First-principles data

- PdAuSn$_8$ (C2, monoclinic), antimony dopant on a tin site (site 2 of 2), 1 of 24 replaced: PET-MAD-S 1.6 (machine-learned potential) substitutional energy 0.13 eV
- Ta2WMoP4 (Amm2), neutral Ta vacancy (site 1 of 2), 24-atom cell, from the pure elements: DFT (PBEsol) formation enthalpy 3.53 eV
- Ti$_5$S$_8$ (C2/m, monoclinic), chlorine dopant on a sulfur site (site 2 of 3), 1 of 16 replaced: GFN1-xTB (tight binding) (remark: doubtful: it relaxed to a cell whose proportions differ from the given one's by over 8%) DOS within ~0.4 eV of E$_F$ 1.669 states/eV per atom
- Sn$_2$SiGe$_3$ (Imm2, orthorhombic), (100)-oriented surface, H-terminated 4.2 Å slab: PET-OMAD-S (machine-learned potential) surface energy γ relative to the bulk crystal and gas-phase H$_2$ 0.323 J m-2
- Y3TaO7 (Cmcm), Zr substituting for Y (8-fold site), 16.7% Zr: DFT (PBE) a 7.384 Å, b-axis lattice constant 10.52 Å, c lattice constant 7.407 Å, doped-site bond distance d$_{avg}$, averaged over the 8 nearest neighbours 2.323 Å, relative change in mean atomic volume -2.592 %
- CoFe$_3$ (P4/mmm, tetragonal), (110)-oriented surface, film thickness 4.0 Å: PW91 electron work function 4.55 eV
- CSi$_5$ (P$\bar{6}$m2, hexagonal), neutral silicon-on-carbon antisite, periodic cell with 36 atoms: GFN1-xTB (tight binding) DOS within ~0.4 eV of E$_F$ 0.134 states/eV per atom
- ordered SnS$_{1.5}$Se$_{0.5}$ (R$\bar{3}$m, rhombohedral): r2SCAN+rVV10 (remark: doubtful: it includes the strain energy of another functional's geometry) formation energy from the elements -0.54 eV per atom
- ZrNbCN (P4/mmm), (110) surface, 6.9 Å film: DFT (PBE) DOS within ~0.2 eV of E$_F$ 0.423 states/eV per atom
- TiCrSe$_2$ (P$\bar{3}$m1, trigonal), (11$\bar{2}$0)-oriented surface, film thickness 5.4 Å: DFT (PBE) theoretical bandgap energy 0.00 eV
- Sr2CN2Cl2 (C2/m): revPBE+D3(BJ) (remark: doubtful: it includes the strain energy of another functional's geometry) formation energy from the elements -1.72 eV per atom
- Pt$_3$Ni$_4$ (C2/m, monoclinic), (100)-oriented surface, film thickness 16.0 Å: DFT (PBE) average nearest-neighbor distance 2.529 Å, film thickness (nucleus to nucleus) 15.27 Å, minimum nearest-neighbour distance 2.465 Å
- ε-diindium trisulfide, (0001)-oriented surface, film thickness 11.7 Å: DFT (PBEsol) EA 5.94 eV
- ordered W$_{0.6}$Mo$_{0.4}$ (Fmmm, orthorhombic), (010)-oriented surface, film thickness 9.0 Å: DFT (r2SCAN) DOS within ~0.2 eV of E$_F$ 0.790 states/eV per atom
- β-tellurium(IV) oxide, two-dimensional crystal, 1L nanosheet: HSE06@PBE theoretical minimum direct band gap 3.693 eV [observed: TeO2 (Pbca): band gap 3.66 eV (nanostructure, 2 layers, scanning tunnelling spectroscopy)]
- CrNb$_2$CN$_2$ (Imm2, orthorhombic), (010)-oriented surface, film thickness 6.5 Å: DFT (r2SCAN) average nearest-neighbor distance 2.095 Å, film thickness (nucleus to nucleus) 4.634 Å, minimum nearest-neighbour distance 2.026 Å
- WPN (P3m1, trigonal): PET-OMat-S (machine-learned potential) polycrystalline shear modulus in the Voigt-Reuss-Hill approximation 135.8 GPa, VRH Young's modulus 344.2 GPa, enthalpy of mixing ΔH$_{mix}$ from the P$\bar{6}$m2 end members WN$_2$ and WP$_2$ -113.0 meV/atom, Poisson's ratio ν$_H$ in the Hill approximation 0.268, polycrystalline longitudinal elastic wave velocity v$_l$ 6.498 km s⁻¹, S-wave velocity of the polycrystalline material 3.660 km s⁻¹
- HfSnPtSe$_6$ (P3m1, trigonal), neutral vacant hafnium site, 36-site supercell, all Δμ = 0 relative to the elemental phases: DFT (r2SCAN) (remark: doubtful: it includes the strain energy of another functional's geometry) formation enthalpy 7.37 eV
- ordered W$_{0.5}$Mo$_{0.5}$SSe (Cm, monoclinic), two-dimensional crystal, 2-layer: HSE06@PBE (remark: doubtful) EA 3.57 eV
- MgGeN2 (R3m), (11-20) surface, 4.8 Å film: DFT (r2SCAN) E$_{surf}$ 1.50 J m-2
- red copper oxide (Pn$\bar{3}$m, cubic), fluorine dopant on an oxygen site, 1 of 8 replaced: DFT (PBEsol) (remark: doubtful) substitutional energy 1.28 eV
- ScSbSTe2 (Cm), sheet, 2 layers: DFT-LDA (remark: doubtful) electron work function 5.01 eV
- α-cristobalite SiO2 (P41212), (001) surface, 5.3 Å film: PET-OMat-S (machine-learned potential) E$_{surf}$ 1.92 J m-2 [observed: SiO2 (amorphous): mean surface energy 0.26 J/m² (296 K, total surface energy (enthalpy), heat of solution)]
- Cs$_2$MnTe$_2$ (C2/c, monoclinic), iron dopant on a manganese site, 1 of 6 replaced: r2SCAN0 theoretical maximum bandgap in the neighbourhood of the Fermi energy 4.113 eV, theoretical HOMO-LUMO energy gap ΔE$_{HL}$ 4.113 eV, total magnetic moment per cell 1 μ_B, largest atomic spin magnetic moment 4.503 μ_B